Compound & Symmetry & Case & Functional & Result & expt. \\
\hline
omega-phase Ti & - & uniaxial strain ε = +1% along [0001] & r2SCAN & mean atomic volume 17.1 Å³/atom & unstrained Ti (P63/mmc): volume 17.66 Å³/atom (diffraction) \\
SrCaAgMg & No. 2 & - & r2SCAN & electronic DOS in a window of about ±0.4 eV centered on the Fermi energy 0.682 states/eV per atom; energy relative to the ordered Pm structure -21.34 meV atom⁻¹ & - \\